Nb6WC2N5 [P3m1] (+0.5% biaxial strain in the (0001) plane) was studied in DFT-PBEsol, where its a-axis length equals 2.961 Å, its unit-cell parameter c equals 19.92 Å, its theoretical density equals 9.172 g/cm^3, its nearest-neighbor distance averaged over all atoms equals 2.201 Å, its shortest center-to-vertex distance in the Nb coordination polyhedron equals 2.194 Å and its maximum distance from Nb to its first-shell neighbors equals 2.303 Å.
Within DFT-PBE, wurtzite ZnS (biaxially strained by -2.4% in the (11-20) plane) is found to have a volume of 20 A^3/atom. In the lab, unstrained ZnS (P63mc) shows a volume of 19.81 Å³/atom (diffraction).
LaYCo4Cu4As4 [Pm] was studied in DFT-PBE (remark: doubtful: it includes the strain energy of another functional's geometry), where its ΔE_f equals -0.4 eV/atom.
Within GFN1-xTB (tight binding), 2H-WSe2 [P63/mmc] (biaxially strained by +1% in the (0001) plane) is found to have a volume of 19 A^3/atom. Experimentally, unstrained WSe2 (P63/mmc) has a volume of 20.15 Å³/atom (diffraction).
Within PET-MAD-S 1.6+D3(BJ) (machine-learned potential), orthorhombic ordered InP0.75Sb0.25 [Amm2] is found to have a G_Hill of 25.78 GPa, a Young's modulus (Voigt–Reuss–Hill average) of 67.61 GPa, a Poisson's ratio from the Hill-averaged bulk and shear moduli of 0.311, an empirical Vickers hardness estimate of 3.893 GPa, a v_L (polycrystal) of 4.298 km s⁻¹ and a polycrystalline transverse sound velocity of 2.249 km s⁻¹.
Au was studied in DFT (r2SCAN), where its bulk elastic modulus equals 155 GPa. Measurements on it find a bulk modulus of 173 GPa (fcc, 293 K, adiabatic, from elastic moduli).
Within DFT (LDA), NaH [Fm-3m] (-1% biaxial strain in the (001) plane) is found to have an E_strained − E_unstrained of 0.623 meV/atom and a ⟨σ_∥⟩ (tension positive) of -0.802 GPa.
wurtzite InSb ([0001]–[11-20] shear strain: +1.5%) was studied in PET-OMat-S (machine-learned potential), where its E_strained − E_unstrained equals 0.378 meV/atom and its τ equals 0.229 GPa.
eta-AuSn4 [Ccce] was studied in DFT-PBEsol, where its volume equals 25 A^3/atom. Experiment gives AuSn4 (Aea2) a volume of 24.84 Å³/atom (diffraction).
hexagonal ordered W0.5Mo0.5O3 [P6/mmm] was studied in DFT (LDA) (remark: doubtful: the gap is so narrow that the bands may be inverted), where its direction-averaged hole mass m_h (harmonic mean) equals 1.880 m_e.
Within PBE+D3(BJ), rhombohedral Al2 B2 N3 Sb1 [R3m] is found to have a volume of 11 A^3/atom.
TaW3Te8 [Imm2] was studied in rev-vdW-DF2, where its ΔE_f equals -0.1 eV/atom.
Within rev-vdW-DF2, trigonal C1 Pb1 Si1 Sn1 [P3m1] (P = 4.5 GPa) is found to have a density of states within about 0.4 eV of the Fermi energy of 0.341 states/eV per atom.
monoclinic Nb1 O8 Ru1 V2 [Cm] (+0.75% strain applied along the [001] axis) was studied in DFT-PBEsol, where its a-axis length equals 12.10 Å, its lattice constant b equals 3.862 Å, its unit-cell parameter c equals 6.452 Å, its theoretical density equals 4.888 g/cm^3, its nearest-neighbor distance averaged over all atoms equals 1.835 Å and its shortest center-to-vertex distance in the Nb coordination polyhedron equals 1.794 Å.
InGa2Al2N5 [Cm] was studied in DFT-PBE, where its volume equals 12 A^3/atom.
Within PET-OMat-S (machine-learned potential), tetragonal Ni1 Pd1 Si2 [P4mm] is found to have a G_Hill of 53.04 GPa, a Young's modulus (Voigt–Reuss–Hill average) of 143.3 GPa, an elastic stiffness c11 of 176.2 GPa, an elastic stiffness c12 of 156.4 GPa, an elastic stiffness c13 of 123.0 GPa and an elastic stiffness c33 of 300.9 GPa.
Within DFT (r2SCAN), Cs2AuBiI6 [P4/mmm] is found to have a volume of 45 A^3/atom.
AuTlSeTe [P3m1] (at 2 GPa) was studied in DFT-PBE, where its a-axis length equals 4.428 Å, its unit-cell parameter c equals 7.318 Å, its theoretical density equals 8.122 g/cm^3, its nearest-neighbor distance averaged over all atoms equals 2.678 Å and its ⟨d⟩ from the Tl site to its 4 NNs equals 2.874 Å.
Within DFT-PBEsol, an atomically thin sheet of Se1 Sn1 Te1 is found to have a density of states within about 0.2 eV of the Fermi energy of 0.614 states/eV per atom.
monoclinic Al1 Cl2 P2 Ta1 [P2/m] was studied in DFT-PBE (remark: doubtful), where its density of states within about 0.2 eV of the Fermi energy equals 0.498 states/eV per atom.
trigonal Br1 Nb1 P1 [P3m1] was studied in DFT (LDA), where its density of states within about 0.2 eV of the Fermi energy equals 0.895 states/eV per atom and its average electron speed at the Fermi level equals 2.951 10⁵ m/s.
tetragonal C2 Co3 Fe3 Zn2 [P4mm] was studied in PET-OMat-S (machine-learned potential), where its volume equals 11 A^3/atom.
monoclinic Hf1 Pt2 S8 Sn1 [C2/m] was studied in mBJ, where its computed E_g equals 1.4 eV.
Within DFT (r2SCAN), InC [Fm-3m] is found to have an elastic stiffness c44 of 59.07 GPa, a Poisson's ratio from the Hill-averaged bulk and shear moduli of 0.304, a v_L (polycrystal) of 5.457 km s⁻¹, a polycrystalline transverse sound velocity of 2.897 km s⁻¹ and a Debye temperature from elastic constants of 402.0 K.
tetragonal ordered Ge0.8Sn0.2 [I-4m2] was studied in GFN1-xTB (tight binding), where its volume equals 26 A^3/atom.
monoclinic Ca1 Cl5 Cr1 [C2/c] was studied in DFT-PBE, where its volume equals 24 A^3/atom.
tetragonal Ba2 Bi1 [I4/mmm] was studied in PBE+D3(BJ), where its density of states within about 0.2 eV of the Fermi energy equals 0.646 states/eV per atom.
Within MACE-MPA-0 (machine-learned potential), rhombohedral Al3 O6 Y1 [R3] is found to have a G_Hill of 97.03 GPa, a Young's modulus (Voigt–Reuss–Hill average) of 247.6 GPa, an elastic stiffness c11 of 359.4 GPa, an elastic stiffness c12 of 151.3 GPa, an elastic stiffness c13 of 91.20 GPa and an elastic stiffness c33 of 294.1 GPa.
HfSnTe4 [P-3m1] was studied in r2SCAN+rVV10, where its bulk elastic modulus equals 26 GPa.
Within DFT (r2SCAN), tetragonal Nb2 O9 Pb3 Zr1 [P4/mmm] (biaxially strained by -2% in the (001) plane) is found to have an a-axis length of 4.008 Å, a unit-cell parameter c of 12.47 Å, a theoretical density of 8.643 g/cm^3, a nearest-neighbor distance averaged over all atoms of 2.180 Å, a shortest center-to-vertex distance in the Zr coordination polyhedron of 2.004 Å and a maximum distance from Zr to its first-shell neighbors of 2.137 Å.
Within WC, orthorhombic Hf2 Mg1 O5 [Cmcm] (remark: doubtful) is found to have an electron band mass of 0.48 m_e.
orthorhombic Ag1 Ca2 Ga1 [Amm2] was studied in DFT-PBEsol, where its theoretical density equals 4.160 g/cm^3, its nearest-neighbor distance averaged over all atoms equals 2.899 Å, its a-axis length equals 4.523 Å, its lattice constant b equals 4.087 Å, its unit-cell parameter c equals 11.13 Å and its ⟨d⟩ from the Ga site to its 9 NNs equals 3.056 Å.